Computed values

We ran the study of adsorption in HSE06+D4 (starting from r2SCAN+rVV10's structures) on an Ag2HgGeTeS3(010) slab (Cm) and found that its CO adsorption energy (HSE06+D4) is -0.45 eV.
When Rb2SnTe5 (I4/mcm) is calculated with r2SCAN+rVV10, the shear modulus μ is 12 GPa and the E-modulus is 30 GPa.
When NbMo2O6 (P4_2/mnm) is calculated with r²SCAN, the mass per unit volume is 6.11 g/cc, the decomposition energy (negative if stable) is 54 meV atom⁻¹ and the cohesive energy E_c is 6.16 eV/atom.
We ran r²SCAN on Ho5Sb3 (P6_3/mcm) and found that its atomic volume is 26.8 A^3/atom.
We ran optB86b-vdW on Pb3Bi2Se6 (R-3m) and found that its calculated lowest direct bandgap is 0.38 eV.
When Li2SrTa2O7 (Cmcm) is calculated with HSE06, the calculated lowest direct bandgap is 3.85 eV and the calculated band gap with SOC is 3.84 eV. In the lab, it shows an optical gap of 3.9 eV (roughly, at an unstated temperature, by diffuse reflectance, on a powder).
When the (001) surface of Tb2AgZn (P4/mmm) is calculated with r2SCAN+rVV10, the γ_surf is 1.47 J/m².
When clinopyroxene MgGeO3 (C2/c) is calculated with HSE06, the calculated bandgap energy is 4.53 eV. As measured, MgGeO3 (Pbca) has an optical gap of 5.68 eV (polycrystal, 295 K, diffuse reflectance).
When Cs6MgTe4 (P63mc) is calculated with r²SCAN, the electronic part of the relative permittivity at the r²SCAN level is 3.83.
We ran LDA on VPd15B8 (Cm) and found that its bulk elastic modulus is 216 GPa.
We ran r²SCAN on Ni3Rh2 (Immm) and found that its enthalpy of formation is 0.02 eV/atom.
When Y4Rh9Si5 (R-3m) is calculated with r²SCAN, the atomic volume is 16.3 A^3/atom.
When ScIn3S6 (I4_1/amd) is calculated with G0W0 from r2SCAN (with r2SCAN's spin-orbit coupling added), the calculated ΔE_g (direct minus fundamental, SOC-corrected G0W0) is 0.09 eV.
When UHf2N4 (Cmcm) is calculated with r²SCAN, the calculated lowest direct bandgap is 0.34 eV.
We ran HSE06 on OsSi4P4 (P1) and found that its calculated bandgap energy is 2.10 eV.
We ran r2SCAN+rVV10, against HSE06's band edges on Ni_{i} in Sn3WO6 (C2/c) and found that its donor CTL below the CB minimum is 1.24 eV and its ionisation energy of the defect's deepest level with respect to the closer band edge is 1.24 eV.
We ran r²SCAN on an Ag3NSeO3(0001) slab (R3c) (remark: may be polar) and found that its γ_surf is 0.62 J/m².
When the (112) surface of PdAu3 (I4/mmm) is calculated with RPBE, the electron work function is 5.02 eV.
We ran r²SCAN on the (213) surface of V3Mn2Ru (P4/mmm) and found that its γ_surf is 2.58 J/m².
We ran a hydrogen-like model (on r2SCAN's band mass) on Al_{i} in monoclinic Cu2GeS3 (Cc) (remark: a hydrogen-like estimate) and found that its donor CTL below the CB minimum is 0.02 eV.
When Zr3Ge (P4_2/n) is calculated with LDA, the enthalpy of formation is -0.60 eV/atom.
When a Sr3Ga2O6(001) slab (P2_1) is calculated with HSE06, as a correction to r2SCAN+rVV10, the E_vac − E_VBM (HSE06) is 6.04 eV and the EA (HSE06, most stable surface) is 1.66 eV.
We ran derived from HSE06, and from the study of self-trapping (r2SCAN, with the carrier's self-interaction removed) on Ca2As2O7 (P-1) and found that its calculated band gap E_g less the depth of the STH state is 3.12 eV.
We ran derived from HSE06, and from the study of doping limits (r2SCAN+rVV10, against HSE06's band edges) on Cd4SeS3 (Pmn2_1) and found that its doping-limit window width is 2.92 eV.
When Hf3C2F2 (R-3m) (spin-paired calculation) is calculated with r²SCAN, the atomic volume is 13.0 A^3/atom.
When Zr2AuIn (P4/mmm) is calculated with r²SCAN, the mass per unit volume is 9.91 g/cc, the decomposition energy (negative if stable) is 23 meV atom⁻¹, the cohesive energy E_c is 4.79 eV/atom and the density of states at the Fermi level is 0.73 per eV per atom.
We ran HSE06 on CdGaSbS (R3m) and found that its calculated lowest direct bandgap is 0.87 eV and its calculated band gap with SOC is 0.65 eV.
When the (11-20) surface of BiZnO3 (R3) is calculated with r2SCAN+rVV10 (remark: from the mean of two faces 0.4 eV apart), the χ (semilocal DFT) is 5.15 eV and the VBM depth below vacuum (semi-local functional) is 5.95 eV.
We ran r2SCAN+rVV10 on Na2CdGe2Se6 (Cc) and found that its shear modulus μ is 11 GPa and its E-modulus is 30 GPa.
When BiScSe (P4/nmm) is calculated with HSE06 with spin-orbit coupling, the HSE06 band gap reduction due to spin-orbit coupling is 0.00 eV.
When a SrInSnH(11-20) slab (P3m1) is calculated with r2SCAN+rVV10, the γ_surf is 0.79 J/m².
When Ca2Si5N8 (Cc) is calculated with r2SCAN+rVV10, the atomic volume is 11.9 A^3/atom.